Q: What does rev-vdW-DF2 give for MoSeTe in Pm, No. 6 (+1% uniaxial strain parallel to [001])?
A: The cell length a is 5.906 Å, the cell parameter along the b axis is 3.415 Å, the lattice parameter c is 13.79 Å, the mass density is 7.224 g cm⁻³, the mean nearest-neighbour distance is 2.606 Å and the shortest Se nearest-neighbour distance is 2.538 Å.

Q: What does DFT (r2SCAN) give for Ti2NbN3 in Immm, No. 71 (biaxially strained by +2.25% in the (001) plane)?
A: The cell length a is 3.097 Å, the cell parameter along the b axis is 4.400 Å, the lattice parameter c is 9.015 Å, the mass density is 6.236 g cm⁻³, the mean nearest-neighbour distance is 2.139 Å and the shortest Nb nearest-neighbour distance is 2.200 Å.

Task: estimate the DFT (PBE) result for Ho2NiB10 in Pbam, No. 55.
Answer: cell length a 5.524 Å, cell parameter along the b axis 11.07 Å and lattice parameter c 4.137 Å

Q: What does DFT (PBEsol) give for SiGe3C4 in P-43m, No. 215 (biaxially strained by -1.5% in the (111) plane)?
A: The cell length a is 4.473 Å, the mass density is 5.458 g cm⁻³, the mean nearest-neighbour distance is 1.909 Å, the shortest C nearest-neighbour distance is 1.880 Å, the largest C–ligand distance in the first coordination shell is 1.968 Å and the εzz (z normal to the (111) plane) is 0.395 %.

Q: What does DFT (r2SCAN) give for Cu3Ag3Sn2 in P4mm, No. 99?
A: The cell length a is 3.292 Å, the lattice parameter c is 12.38 Å, the mass density is 9.301 g cm⁻³, the mean nearest-neighbour distance is 2.743 Å, the shortest Sn nearest-neighbour distance is 2.802 Å and the largest Sn–ligand distance in the first coordination shell is 3.560 Å.

Task: estimate the PBE+D3(BJ) result for Mn2Sb2Te5 in P-3m1, No. 164 (+1.5% uniaxial strain parallel to [11-20]).
Answer: cell length a 4.146 Å, lattice parameter c 16.60 Å, mass density 6.605 g cm⁻³, mean nearest-neighbour distance 2.898 Å, shortest Te nearest-neighbour distance 2.837 Å and largest Te–ligand distance in the first coordination shell 3.172 Å

Task: estimate the DFT (r2SCAN) result for PbCd5S2Se4 in Cm (+1.5% uniaxial strain along [010]).
Answer: cell length a 18.62 Å, cell parameter along the b axis 4.372 Å, lattice parameter c 8.783 Å, mass density 5.435 g cm⁻³, mean nearest-neighbour distance 2.623 Å and shortest Cd nearest-neighbour distance 2.530 Å

Q: What does DFT (PBEsol) give for TiV2NbO8 in Cmm2, No. 35?
A: The cell length a is 6.512 Å, the cell parameter along the b axis is 6.563 Å, the lattice parameter c is 5.860 Å, the mass density is 4.915 g cm⁻³ and the mean nearest-neighbour distance is 1.910 Å.

Q: What does DFT (PBEsol) give for GaBP2 in P3m1, No. 156 (biaxially strained by +0.8% in the (0001) plane)?
A: The cell length a is 3.516 Å, the lattice parameter c is 5.895 Å, the mass density is 3.749 g cm⁻³, the mean nearest-neighbour distance is 2.081 Å, the shortest P nearest-neighbour distance is 1.976 Å and the largest P–ligand distance in the first coordination shell is 2.334 Å.

Q: What does DFT (r2SCAN) give for W2MoGe3Si3 in I4mm, No. 107 (biaxially strained by -2% in the (001) plane)?
A: The cell length a is 3.201 Å, the lattice parameter c is 24.22 Å, the mass density is 10.24 g cm⁻³, the mean nearest-neighbour distance is 2.612 Å, the shortest W nearest-neighbour distance is 2.602 Å and the largest W–ligand distance in the first coordination shell is 2.842 Å.

Task: estimate the DFT (PBE) result for Fe5Ni2 in C2/m, No. 12 (biaxially strained by -1.2% in the (001) plane).
Answer: cell length a 16.58 Å, cell parameter along the b axis 3.888 Å, lattice parameter c 2.480 Å, mass density 8.293 g cm⁻³, mean nearest-neighbour distance 2.416 Å and shortest Fe nearest-neighbour distance 2.410 Å

Task: estimate the DFT (PBEsol) result for InGaAsP in Pmn21.
Answer: cell length a 4.080 Å, cell parameter along the b axis 8.154 Å, lattice parameter c 5.764 Å, mass density 5.030 g cm⁻³ and mean nearest-neighbour distance 2.423 Å

Task: estimate the DFT (PBE) result for Fe2PtPd in I4/mmm, No. 139.
Answer: cell length a 3.854 Å, lattice parameter c 7.490 Å, mass density 12.34 g cm⁻³ and mean nearest-neighbour distance 2.687 Å

Task: estimate the DFT (PBE) result for Hf3VCN3 in Amm2, No. 38.
Answer: cell length a 3.179 Å, cell parameter along the b axis 9.016 Å, lattice parameter c 6.338 Å, mass density 11.71 g cm⁻³, mean nearest-neighbour distance 2.217 Å and shortest V nearest-neighbour distance 2.134 Å

Q: What does DFT (PBE) give for Ni8GeSi7 in Pm, No. 6?
A: The cell length a is 5.237 Å, the cell parameter along the b axis is 3.352 Å, the lattice parameter c is 11.31 Å, the mass density is 6.178 g cm⁻³, the mean nearest-neighbour distance is 2.297 Å and the conventional unit-cell parameter β is 90.04 deg.

Q: What does DFT (PBEsol) give for TaNb3S8 in P2/m, No. 10 (biaxially strained by +1.5% in the (001) plane)?
A: The cell length a is 6.305 Å, the cell parameter along the b axis is 3.343 Å, the lattice parameter c is 10.93 Å, the mass density is 5.165 g cm⁻³, the mean nearest-neighbour distance is 2.427 Å and the shortest Nb nearest-neighbour distance is 2.427 Å.

Q: What does DFT (PBEsol) give for SnSi5C6 in Cm, No. 8?
A: The cell length a is 16.45 Å, the cell parameter along the b axis is 3.158 Å, the lattice parameter c is 5.480 Å, the mass density is 4.098 g cm⁻³, the mean nearest-neighbour distance is 1.896 Å and the conventional unit-cell parameter β is 109.5 deg.

Task: estimate the DFT (PBE) result for W3MoO12 in Pmm2.
Answer: cell length a 5.348 Å, cell parameter along the b axis 10.70 Å, lattice parameter c 4.020 Å, mass density 6.059 g cm⁻³, mean nearest-neighbour distance 1.831 Å and shortest O nearest-neighbour distance 1.717 Å

Task: estimate the DFT-LDA result for AgIn2Au in Cmmm, No. 65.
Answer: cell length a 3.000 Å, cell parameter along the b axis 5.713 Å, lattice parameter c 9.351 Å, mass density 11.07 g cm⁻³ and mean nearest-neighbour distance 2.775 Å

Q: What does DFT (PBE) give for chromium arsenide in P63/mmc, No. 194?
A: The cell length a is 3.649 Å, the lattice parameter c is 5.629 Å, the mass density is 6.495 g cm⁻³ and the mean nearest-neighbour distance is 2.533 Å.
In experiments on CrAs (B31 (MnP type), Pnma), the density is 6.81 g/cm³.

Q: What does DFT (PBEsol) give for Ba4BiAsSb2O12 in I4/mmm, No. 139?
A: The cell length a is 5.904 Å, the lattice parameter c is 16.90 Å, the mass density is 7.152 g cm⁻³, the mean nearest-neighbour distance is 2.184 Å, the shortest Ba nearest-neighbour distance is 2.944 Å and the largest Ba–ligand distance in the first coordination shell is 3.003 Å.

Task: estimate the DFT (PBEsol) result for Ni2AuIn3 in Cccm, No. 66.
Answer: cell length a 5.288 Å, cell parameter along the b axis 9.427 Å, lattice parameter c 8.935 Å, mass density 9.825 g cm⁻³, mean nearest-neighbour distance 2.654 Å and shortest Au nearest-neighbour distance 2.644 Å

Task: estimate the DFT (PBE) result for Ti3NbN4 in P4/mmm, No. 123 (+1.2% uniaxial strain parallel to [110]).
Answer: cell length a 3.056 Å, lattice parameter c 8.574 Å, mass density 6.066 g cm⁻³, mean nearest-neighbour distance 2.112 Å, shortest N nearest-neighbour distance 2.100 Å and largest N–ligand distance in the first coordination shell 2.187 Å

Task: estimate the DFT (PBEsol) result for Ta2O5 in I4/mmm.
Answer: cell length a 5.251 Å, lattice parameter c 9.587 Å, mass density 5.551 g cm⁻³ and mean nearest-neighbour distance 1.909 Å
As measured, Ta2O5 (orthorhombic) has a density of 8.27 g/cm³.

Q: What does DFT (r2SCAN) give for GaAl3Sb2As2 in Pm, No. 6 (+1% uniaxial strain parallel to [010])?
A: The cell length a is 6.869 Å, the cell parameter along the b axis is 4.222 Å, the lattice parameter c is 7.205 Å, the mass density is 4.324 g cm⁻³, the mean nearest-neighbour distance is 2.521 Å and the shortest As nearest-neighbour distance is 2.464 Å.

Q: What does DFT (PBE) give for CaPbTi2O5S in Amm2, No. 38 (at p = 2.5 GPa)?
A: The cell length a is 3.615 Å, the cell parameter along the b axis is 8.589 Å, the lattice parameter c is 9.475 Å, the mass density is 5.137 g cm⁻³, the mean nearest-neighbour distance is 2.021 Å and the shortest Ti nearest-neighbour distance is 1.743 Å.

Q: What does DFT (PBE) give for Cu2BiSb in P-6m2, No. 187 (biaxially strained by -1% in the (0001) plane)?
A: The cell length a is 4.267 Å, the lattice parameter c is 5.223 Å, the mass density is 9.232 g cm⁻³, the mean nearest-neighbour distance is 2.655 Å, the shortest Sb nearest-neighbour distance is 2.767 Å and the largest Sb–ligand distance in the first coordination shell is 2.767 Å.

Q: What does DFT (PBEsol) give for scheelite strontium tungstate (at p = 7.5 GPa)?
A: The cell length a is 5.283 Å, the lattice parameter c is 11.38 Å, the mass density is 7.017 g cm⁻³, the mean nearest-neighbour distance is 1.896 Å, the shortest O nearest-neighbour distance is 1.780 Å and the largest O–ligand distance in the first coordination shell is 1.780 Å.
Measurements on SrWO4 (I41/a) at ambient pressure find a = 5.417, c = 11.951 Å (powder, diffraction). Measurements on SrWO4 (scheelite, I41/a) at ambient pressure find a density of 6.35 g/cm³ (calculated from X-ray cell).

Q: What does DFT (PBEsol) give for Ga2AlP2As in P3m1, No. 156?
A: The cell length a is 3.902 Å, the lattice parameter c is 9.566 Å, the mass density is 3.993 g cm⁻³, the mean nearest-neighbour distance is 2.373 Å, the shortest Ga nearest-neighbour distance is 2.356 Å and the largest Ga–ligand distance in the first coordination shell is 2.448 Å.

Task: estimate the DFT (PBEsol) result for MgZnO2 in I41/amd, No. 141.
Answer: cell length a 4.236 Å, lattice parameter c 8.514 Å, mass density 5.291 g cm⁻³, mean nearest-neighbour distance 2.101 Å, shortest Zn nearest-neighbour distance 2.118 Å and largest Zn–ligand distance in the first coordination shell 2.162 Å

Q: What does DFT (PBE) give for wurtzite indium(III) phosphide (at p = 1 GPa)?
A: The cell length a is 4.184 Å, the lattice parameter c is 6.866 Å, the mass density is 4.653 g cm⁻³, the mean nearest-neighbour distance is 2.564 Å, the shortest In nearest-neighbour distance is 2.564 Å and the largest In–ligand distance in the first coordination shell is 2.572 Å.
In the lab, InP (F-43m) at ambient pressure shows a density of 4.79 g/cm³ (300 K). In the lab, InP (P63mc) shows a = 4.142, c = 6.801 Å (nanostructure, X-ray diffraction).

Task: estimate the PBE+D3(BJ) result for Li2Ag4O3 in P-3m1.
Answer: cell length a 3.082 Å, lattice parameter c 13.65 Å, mass density 7.298 g cm⁻³ and mean nearest-neighbour distance 2.170 Å